When Sr2Ru4Si3Ge (space group Amm2) (at 5 GPa) is calculated with optB86b-vdW, the density of states N(E) averaged over approximately EF ± 0.2 eV is 0.377 states/eV per atom.

We ran LDA (VWN) on CeIrSi3 (space group I4mm) (remark: doubtful) and found that its maximum local spin moment is 0.160 μB.

When BaO2 (I4/mmm) is measured, the formation enthalpy is -630 kJ/mol (tetragonal, 298 K). When tetragonal BaO2 (space group I4/mmm) is calculated with optPBE-vdW, the formation enthalpy is -2.18 eV/atom.

When Cs2Li4BiSb (space group Pmm2) is calculated with HSE, the formation enthalpy is -0.62 eV/atom.

We ran HSE on Zr3V2CN4 (space group P3m1) and found that its magnetic moment is 0.27 μB/atom.

We ran GGA-PBEsol on ordered In0.5Ga0.5As0.5Sb0.5 (space group Cc) and found that its volume is 28.2 Å3/atom.

We ran r²SCAN on V5MoN6 (space group P-62m) and found that its intrinsic resistivity at 300 K is 11.1 micro-ohm cm.

When Rb2LiYCl6 (space group Fm-3m) is calculated with GGA-PBEsol, the wavenumber of the lowest-lying optical phonon at the Brillouin zone centre (negative if imaginary) is -35.41 cm⁻¹.

We ran r²SCAN on BaYPd2Al4 (space group Amm2) and found that its ρ_calc is 5.197 g/cm³, its average nearest-neighbour interatomic distance is 2.663 Å, its cell parameter a is 7.335 Å, its b-axis lattice constant is 4.220 Å, its c is 11.29 Å and its first-shell ⟨d⟩ at the Y site is 3.028 Å.

When TiHg (space group Pmma) (on the lattice of TiAu) is calculated with r²SCAN (remark: without LO-TO splitting), the highest phonon wavenumber at q = 0 (without LO–TO splitting) is 270 cm⁻¹.

When ordered Cs0.5Rb0.5BiS2 (space group C2) ([100], [010] shear strain component = +1.2%) is calculated with r²SCAN, the strain energy Es is 0.113 meV atom⁻¹ and the shear stress τ is 0.084 GPa.

Experimentally, CuInS2 (I-42d) has a volume of 21.04 Å³/atom (diffraction). We ran r²SCAN on chalcopyrite CuInS2 and found that its volume is 21.2 Å3/atom.

When ZrTi3C4 (space group I4/mmm) is calculated with PBEsol+DMFT, the largest local d moment surviving at long times in the paramagnet is 0.039 μB, the highest instantaneous on-site magnetic moment of the d electrons is 1.482 μB and the quasiparticle mass enhancement is 1.033.

We ran r2SCANh on ordered HgSn0.5Ge0.5P2 (space group I-4) (lattice parameters set to Hg2SnSiP4 values) and found that its computed minimum direct band gap is 0.860 eV.

When MgLaSn (space group I4/mmm) is calculated with AM05 (remark: doubtful: the average over energy may be far from the value at the Fermi level itself, and can even change the other way), the density of states N(E) averaged over approximately EF ± 0.2 eV is 0.523 states/eV per atom.

We ran r²SCAN on Sc3In3Al2N8 (space group P2/m) (-3% uniaxial strain along [010]) (remark: without LO-TO splitting) and found that its highest phonon wavenumber at q = 0 (without LO–TO splitting) is 698 cm⁻¹.